First-principles data

When SbO$_2$ (P4$_2$/mnm) is calculated with SevenNet-l3i5 (machine-learned potential), the cell volume per atom is 14 Å^3/atom. When SbO2 (Pna21) is measured, the volume is 12.83 Å³/atom (diffraction).
When SrAg$_4$SbBi (R3m) is calculated with SevenNet-0 (machine-learned potential), the cell volume per atom is 25 Å^3/atom.